{"formula": "Mn2P", "sg": "P-62m", "case": "spins ferromagnetic", "xc": "DFT (r2SCAN)", "remark": "doubtful", "E_f [eV/atom]": -0.54}
{"formula": "monoclinic HfZr3S2Se6", "sg": "Pm, no. 6", "case": "+1.5% uniaxial deformation along [010]", "xc": "DFT-LDA", "calculated direct band gap [eV]": 0.268}
{"formula": "cubic CuO", "sg": "Fm-3m, no. 225", "case": "under 12 GPa pressure", "xc": "PET-MAD-S 1.6 (machine-learned potential)", "remark": "without LO-TO splitting", "maximum zone-center phonon frequency (no LO-TO splitting) [1/cm]": 424, "experiment": "CuO (monoclinic (tenorite), C2/c) at ambient pressure: highest zone-centre phonon 625 cm⁻¹ (powder, 300 K, Raman spectroscopy)"}
{"formula": "one-dimensional long-period superstructure PdCu3", "sg": "P4/mmm, no. 123", "xc": "DFT (PBE)", "density of electronic states g(E) within roughly 0.4 eV on either side of the Fermi level [states/eV per atom]": 0.295}
{"formula": "Al2InGaO6", "sg": "P-6m2", "xc": "SCAN", "remark": "doubtful: it includes the strain energy of another functional's geometry", "E_f [eV/atom]": -2.29}
{"formula": "rock-salt InN", "sg": "Fm-3m", "xc": "DFT (PBEsol)", "shear modulus (VRH average) [GPa]": 105.8, "Hill-averaged Young's modulus [GPa]": 265.8, "energy relative to wurtzite [meV atom⁻¹]": 167.8, "Poisson's ratio (Voigt–Reuss–Hill average)": 0.256, "longitudinal sound speed in the polycrystalline material [km/s]": 6.140, "isotropic aggregate VS [km/s]": 3.516}
{"formula": "Mo3ReS7Se", "sg": "P3m1", "case": "-2% biaxial strain in the (0001) plane", "xc": "PBE+D3(BJ)", "cell parameter a [Å]": 3.105, "c-axis lattice parameter [Å]": 24.34, "ρ [g/cc]": 6.351, "mean distance to the closest neighbouring atom [Å]": 2.401, "shortest Re nearest-neighbour distance [Å]": 2.398, "d_max from Re to its first coordination shell [Å]": 2.401}
{"formula": "tetragonal VW4GeSi9", "sg": "I4mm, no. 107", "xc": "MACE-MPA-0 (machine-learned potential)", "V/N [Å³/atom]": 13.6}
{"formula": "cubic Li3Ni2Ge3", "sg": "Pn-3m, no. 224", "xc": "DFT (PBE)", "E_f [eV/atom]": -0.33}
{"formula": "orthorhombic Si2N2O", "sg": "Cmc21, no. 36", "xc": "PET-MAD-S 1.6+D3(BJ) (machine-learned potential)", "remark": "without LO-TO splitting", "maximum zone-center phonon frequency (no LO-TO splitting) [1/cm]": 1061}
{"formula": "rhombohedral Ga2Al3P2As3", "sg": "R3m, no. 160", "case": "+1% uniaxial deformation along [1-100]", "xc": "DFT (PBEsol)", "calculated direct band gap [eV]": 1.120}
{"formula": "cubic AgPO3", "sg": "Fd-3m, no. 227", "xc": "DFT (PBE)", "lowest optical phonon frequency at Γ (imaginary shown as negative) [1/cm]": -60.65}